DFT results

| crystal | space group | system | method | remark | result | experiment |
|---|---|---|---|---|---|---|
| orthorhombic Ba$_{2}$Nd$_{2}$Fe$_{4}$O$_{11}$ | No. 65 | - | PBE+U | - | E$_{form}$ -2.6 eV atom⁻¹ | - |
| fluorite-type Al$_{2}$Cu | No. 225 | (001) in-plane biaxial strain of -3% | r2SCAN | - | ρ$_{calc}$ 4.293 g/cm3; ⟨d$_{NN}$⟩ 2.455 Å; min. Al–1NN distance 2.455 Å; longest Al–X distance (X = first-shell neighbor) 2.455 Å; strain perpendicular to the (001) plane 2.627 % | unstrained Al2Cu (θ, I4/mcm): density = 4.36 g/cm³ |
| tetragonal CuO | No. 136 | - | PBEsol | - | mean density of states in a window of roughly ±0.2 eV centred on E$_{F}$ 1.006 states/eV per atom | - |
| tetragonal Ba$_{2}$ZrVO$_{6}$ | No. 139 | - | PBE+U | - | average volume per atom 14 A^3/atom | - |
| orthorhombic BaGeO$_{3}$ | No. 38 | - | AM05 | - | E$_{form}$ -2.1 eV atom⁻¹ | - |
| Ge5C | I-4m2 | - | PBE | - | average volume per atom 20 A^3/atom | - |
| Pb$_{3}$SO$_{6}$ | - | atomically thin sheet | LDA | - | ionization potential 6.1 eV | - |
| hexagonal RhCo | No. 187 | - | AM05 | doubtful: it includes the strain energy of another functional's geometry | E$_{form}$ 0.1 eV atom⁻¹ | - |
| orthorhombic ordered Hf$_{0.5}$Ti$_{0.5}$Si | No. 26 | +2% equibiaxial strain in (001), other strain components zero | PET-OMAD-S (machine-learned potential) | - | total energy per atom referenced to zero strain 13.12 meV atom⁻¹; mean biaxial stress (tension positive) 6.436 GPa | - |
| LaScTa2O8 | P2 | on the lattice of YScTa2O8 | PBEsol | - | electron effective mass m* 2.40 m0 | - |
| tetragonal Al$_{5}$P$_{2}$As$_{2}$Sb | No. 119 | - | PET-OMAD-S+D3(BJ) (machine-learned potential) | - | incompressibility 74 GPa | - |
| L12 NbRh$_{3}$ | - | - | PBEsol | - | average volume per atom 14 A^3/atom | volume = 14.34 Å³/atom (diffraction) |